Simulation summary

According to LDA+U, titanium orthosilicate (TiSiO₄) (P6₃mc, hexagonal) (remark: doubtful: the cell's symmetry or starting geometry may have kept it from a lower structure) has a volume of 20.6 Å³/atom. At the MACE-MPA-0 (machine-learned potential) level, Ba₂ScTaO₆ (P4/mmm, tetragonal) shows an elastic stiffness constant C44 of 87.30 GPa. According to PET-OMAD-S (machine-learned potential), GaB₂N₃ (Imm2, orthorhombic) (under biaxial strain of -1.6% in the (001) plane) has a strain energy of 6.829 meV per atom and a half-trace of the in-plane stress tensor (compression negative) of -9.471 GPa. At the DFT (PBE) level, Ti₃NbC₄ (P-43m, cubic) (uniaxial strain ∥ [110]: +1%) shows a DOS within ~0.2 eV of E_F of 0.401 states/eV per atom. At the PBE0@PBE level, a 2D slab of Sb₂STe₂ (remark: doubtful) shows an electron affinity χ of 4.55 eV. According to DFT (PBEsol), LaYAl2O6 (I-42m) (+1% biaxial strain in the (100) plane) has a volume of 10.6 Å³/atom. At the DFT-LDA level, CoPd₃GeSi₃ (Pm, monoclinic) (under biaxial strain of +1% in the (001) plane) shows a volume of 14.0 Å³/atom. According to LAK, a sheet of PtSe2 (-0.5% uniaxial strain in its plane, at right angles to a shortest lattice vector) (remark: doubtful) has a CBM effective mass of 0.32 m_0. At the DFT (PBEsol) level, Mo₆PtAl (Pm-3, cubic) (under biaxial strain of -1.6% in the (110) plane) shows a volume of 14.8 Å³/atom. At the r2SCAN meta-GGA level, Cr2SbTe (P-6m2) shows a volume of 22.3 Å³/atom. At the PET-MAD-S 1.6 (machine-learned potential) level, smithsonite (ZnCO3) (R-3c) (-3.6% uniaxial strain along [0001]) (remark: without LO-TO splitting) shows an ω_max(Γ) of 1397 1/cm. When unstrained ZnCO3 (R-3c) is measured, the highest zone-centre phonon is 1408 cm⁻¹ (powder, Raman). At the DFT (PBE) level, ZnGePAs (I2₁2₁2₁, orthorhombic) (uniaxial strain ∥ [010]: -1%) shows a strain energy of 0.554 meV per atom and a tension-positive uniaxial stress of -0.774 GPa. At the DFT (PBE) level, ZrNbN₂ (P-6m2, hexagonal) (uniaxial strain ∥ [11-20]: +1.5%) shows a DOS within ~0.2 eV of E_F of 0.412 states/eV per atom, an average electron speed at the Fermi level of 4.128 10⁵ m/s, a strain energy of 3.333 meV per atom and a tension-positive uniaxial stress of 6.196 GPa. At the PBE+D3(BJ) level, In₂PAs (P-4m2, tetragonal) shows a Voigt–Reuss–Hill shear modulus of 28.00 GPa, an E_VRH of 72.61 GPa, an elastic stiffness constant C11 of 103.7 GPa, an elastic stiffness constant C12 of 27.87 GPa, an elastic stiffness constant C13 of 47.29 GPa and an elastic stiffness constant C33 of 83.02 GPa. According to PET-OMat-S+D3(BJ) (machine-learned potential), 24R-SiC (R3m) (at 4 GPa) has a volume of 10.1 Å³/atom. Measurements on SiC (24-layer polytype, R3m) at ambient pressure find a volume of 10.37 Å³/atom (diffraction). At the SevenNet-0 (machine-learned potential) level, LaSi₂TaO₈ (I-4m2, tetragonal) shows a wavenumber of the lowest-lying optical phonon at the Brillouin zone centre (negative if imaginary) of 105.6 1/cm. At the PET-OMAD-S (machine-learned potential) level, AlB₃N₄ (Imm2, orthorhombic) (remark: doubtful: it includes the strain energy of another functional's geometry) shows a heat of formation of -0.89 eV/atom. At the DFT (PBEsol) level, HfZrCN (R3m, rhombohedral) (under biaxial strain of -3.6% in the (10-10) plane) shows a lattice constant c of 15.31 Å, a density of 10.73 g/cm3, an average nearest-neighbor distance ⟨d_NN⟩ of 2.230 Å, a minimum distance from N to its nearest neighbors of 2.221 Å, a maximum first-shell N–neighbour separation r_max of 2.311 Å and a strain perpendicular to the (10-10) plane of 2.211 %. At the DFT (PBE) level, ScGaBi₂O₆ (R3, rhombohedral) (uniaxial strain ∥ [11-20]: +1.6%) shows a lattice constant c of 14.30 Å, a density of 7.763 g/cm3, an average nearest-neighbor distance ⟨d_NN⟩ of 2.070 Å, a minimum distance from Sc to its nearest neighbors of 2.055 Å, a maximum first-shell Sc–neighbour separation r_max of 2.251 Å and a mean ε_trans of -0.492 %. At the DFT-LDA level, BaZrTi₂O₇ (Imma, orthorhombic) shows a CBM effective mass of 0.82 m_0. According to DFT (PBE), TaNbO5 (I4mm) (at 8 GPa) has a volume of 18.2 Å³/atom. At the DFT (PBE) level, HfGeN₂ (P4/mmm, tetragonal) shows a wavenumber of the lowest-lying optical phonon at the Brillouin zone centre (negative if imaginary) of -137.9 1/cm. According to optB88-vdW, Sn₂CGe (P-4m2, tetragonal) has a heat of formation of 0.63 eV/atom. According to LAK, La₂Sc₂InGa₂N₇ (Imm2, orthorhombic) (keeping the Y₂Sc₂InGa₂N₇ lattice) has a calculated min. direct gap of 0.817 eV. At the GFN1-xTB (tight binding) level, Sn₂Ge₃Si₃ (P3m1, trigonal) shows a compression modulus of 66 GPa. According to DFT (PBE), MgZnO₂ (P3m1, trigonal) (+3% biaxial (0001) strain at constant perpendicular cell length) (remark: without LO-TO splitting) has an ω_max(Γ) of 481 1/cm. According to DFT-LDA, Mg2SSe (P-4m2) (-0.8% uniaxial strain along [001]) has a volume of 24.1 Å³/atom. According to DFT (PBE), HfNaTeSe (R3m, rhombohedral) (at 8 GPa) has a volume of 22.3 Å³/atom. According to revPBE, MnRhNiSn (F-43m, cubic) (under biaxial strain of +3% in the (111) plane) has a DOS within ~0.2 eV of E_F of 0.761 states/eV per atom, an average electron speed at the Fermi level of 4.079 10⁵ m/s, a spin polarisation near the Fermi level of -34.02 % and a maximum spin magnetic moment on a single atom of 3.698 μ_B. According to PET-OMat-S (machine-learned potential), PbZnSSe (P4/mmm, tetragonal) has a heat of formation of -0.35 eV/atom. According to r2SCAN meta-GGA, Pb₂TiSnO₆ (Pmm2, orthorhombic) has a CBM effective mass of 0.65 m_0. According to DFT-LDA, Co2Ni2Si7Ge (Fmm2) has a DOS within ~0.4 eV of E_F of 0.219 states/eV per atom.